Task: estimate the DFT (PBE) result for GeSi3C3Sn in Pmm2, orthorhombic.
Answer: cell volume per atom 13.8 Å³/atom

Task: estimate the DFT (PBEsol) result for SnSi3CGe3 in Pmm2, orthorhombic (-3.6% biaxial strain in the (001) plane).
Answer: cell volume per atom 18.3 Å³/atom

Task: estimate the DFT (PBEsol) result for σ-Ta2Al in P4_2/mnm, tetragonal (-1% uniaxial strain along [110]).
Answer: cell volume per atom 16.6 Å³/atom

Q: What does PET-MAD-S 1.6 (machine-learned potential) give for NbPdCo2Si4 in Pm, monoclinic (at 8 GPa)?
A: The cell volume per atom is 12.3 Å³/atom.

Q: What does DFT (PBE) give for LuYO3 in P3m1 (+1% uniaxial strain along [11-20])?
A: The cell volume per atom is 13.4 Å³/atom.

Q: What does DFT (PBE) give for Ga4As3P in P-43m, cubic?
A: The cell volume per atom is 23.0 Å³/atom.

Q: What does MACE-MPA-0 (machine-learned potential) give for CO2 in Fm-3m?
A: The cell volume per atom is 7.4 Å³/atom.
When CO2 (Pa-3) is measured, the volume is 14.82 Å³/atom (150 K, diffraction).

Task: estimate the SevenNet-l3i5 (machine-learned potential) result for PdNiSi2 in Pmn2_1, orthorhombic.
Answer: cell volume per atom 13.7 Å³/atom

Task: estimate the DFT (PBE) result for TiTaAl4 in Amm2.
Answer: cell volume per atom 16.1 Å³/atom

Task: estimate the PBE+D3(BJ) result for 1T-HfS2 in P-3m1 (-1.2% biaxial strain in the (0001) plane).
Answer: cell volume per atom 21.1 Å³/atom

Q: What does DFT (PBEsol) give for La2AgCuGe4 in P-4m2, tetragonal?
A: The cell volume per atom is 22.2 Å³/atom.

Q: What does PET-OMat-S (machine-learned potential) give for In2TlGaTe4 in I222 (-2.4% biaxial strain in the (100) plane)?
A: The cell volume per atom is 32.0 Å³/atom.